Simulation summary

Cr2V3Se6 in C2/m, No. 12 was studied in DFT-HSE06, where its calculated lowest direct bandgap equals 1.25 eV. Within DFT-HSE06, TlLu5Se8 in C2/m, No. 12 is found to have a calculated lowest direct bandgap of 2.52 eV. In experiments on K2SiF6 (Fm-3m), the optical gap is 9.6 eV (powder, 7.3 K, exciton peak in synchrotron VUV luminescence excitation spectrum). Within DFT-PBE, cubic K2SiF6 in Fm-3m is found to have a calculated lowest direct bandgap of 7.18 eV. Within DFT-r2SCAN, M'-LuTaO4 in P2/c, No. 13 is found to have a calculated lowest direct bandgap of 4.95 eV. Measurements on ZnS (P63mc) find a band gap of 3.85 eV (4H). Within DFT-HSE06, 4H-ZnS in P63mc is found to have a calculated lowest direct bandgap of 3.41 eV. CsFeHfTe4 in Cm, No. 8 was studied in DFT-HSE06, where its calculated lowest direct bandgap equals 1.07 eV. Measurements on BaCO3 (Pnma) find a density of 4.3 g/cm³ (synthetic). witherite (BaCO3) in Pnma, No. 62 was studied in DFT-HSE06, where its calculated lowest direct bandgap equals 6.29 eV, its mass density equals 4.25 g cm⁻³ and its energy above the lowest-energy combination of other phases equals -400 meV atom⁻¹. Experiment gives LiGaO2 (Pna21) a band gap of 5.6 eV (powder, optical band gap). LiGaO2 in P4_12_12, No. 92 was studied in DFT-HSE06, where its calculated lowest direct bandgap equals 5.12 eV.